At the DFT-r2SCAN level, Mn2SiO4 (space group R-3) shows a volume of 13.4 Å³/atom. Experiment gives Mn2SiO4 (Pnma) a volume of 11.62 Å³/atom (diffraction).
According to HSEsol, Cu2SnSeS2 (space group Cc) has a volume of 20.6 Å³/atom.
According to DFT-r2SCAN, Ir4RhLa8 (space group R-3m, No. 166) has a volume of 31.5 Å³/atom.
At the DFT-r2SCAN level, Cd4CsAs3 (space group P4/mmm, No. 123) shows a volume of 28.1 Å³/atom. In experiments on Cd4CsAs3 (P4/mmm), the volume is 27.29 Å³/atom (200 K, diffraction).
At the DFT-HSE06 level, Al2GaN3 (space group Cmc21, No. 36) shows a volume of 10.7 Å³/atom.
According to DFT-r2SCAN, Y2Au2Sn (space group P42/mnm) has a volume of 23.4 Å³/atom.
According to r²SCAN+rVV10, ZnBa2P2 (space group Ibam, No. 72) has a volume of 28.2 Å³/atom.
According to r²SCAN+rVV10, Sn2Cd2Sb3P (space group C2, No. 5) has a volume of 31.9 Å³/atom.
According to r²SCAN+rVV10, chalcopyrite BeGeAs2 has a volume of 19.6 Å³/atom.
At the DFT-r2SCAN level, AgScGe (space group P-62m, No. 189) shows a volume of 18.4 Å³/atom.
According to r²SCAN+rVV10, KSnSO4F (space group P-1, No. 2) has a volume of 15.8 Å³/atom. As measured, KSnSO4F (P-1) has a volume of 16.49 Å³/atom (diffraction).
According to DFT-r2SCAN, LiRu6P4 (space group P-6m2) has a volume of 13.4 Å³/atom.